With hybrid DFT (HSE06), we obtain for In3AlAs4 (space group Pmm2) a calculated band gap of 0.9 eV.

Calculations on Br4CsGeRb (space group I4mm) with HISS yield a calculated band gap of 2.0 eV.

With SCAN+rVV10, we obtain for beta-AgMgSb (+1.5% isotropic strain within the (100) plane) a calculated band gap of 0.0 eV. Experiment gives unstrained AgMgSb (I-4c2) a band gap of 0.16 eV (estimate from experiment).

Calculations on CdLaY2 (space group Pmm2) with HISS+SOC yield a calculated band gap of 0.0 eV.

Calculations on HI2K (space group I4/mcm) with EV93 yield a calculated band gap of 3.9 eV.

With PBE0, we obtain for Cu2GaInTe4 (space group I-4) a calculated band gap of 1.7 eV. Measurements on Cu2GaInTe4 (alloy, I-42d) find a band gap of 1.27 eV (film, optical absorption).

Calculations on Ag2TeBr4I2 (space group I4/m) with hybrid DFT (HSE06) yield a calculated band gap of 1.1 eV.

With B3PW91, we obtain for B20 GeRu (space group P2_13) (remark: doubtful) a calculated band gap of 1.0 eV. Experimentally, GeRu (P213) has a band gap of 0.15 eV (B20 cubic, ceramic, electrical resistivity).

With PBE0, we obtain for CLiNO (space group Cmcm) a calculated band gap of 6.6 eV.

With rVV10, we obtain for Zr3S2Se4 (space group P-3m1) (+1% biaxial strain in the (0001) plane) a calculated band gap of 0.4 eV.

With r2SCAN+D3(BJ), we obtain for BiCl4Sc3Se4 (space group Cm) a calculated band gap of 2.2 eV.

With optB88-vdW, we obtain for LaPdGa2Si (space group I4mm) a calculated band gap of 0.0 eV.